Computed values

At the DFT-PBE level, Ge3Si (space group P-4m2) (+2% uniaxial strain along [001], other dimensions held) (remark: doubtful: the gap is so narrow that the bands may be crossed or inverted) shows a calculated minimum direct energy gap of 0.205 eV.
Experiment gives SrZn2P2 (P-3m1) a smallest direct gap of 1.89 eV (powder, diffuse reflectance). According to HSE06@PBE, SrZn2P2 (space group P-3m1, trigonal) has a calculated minimum direct energy gap of 1.781 eV.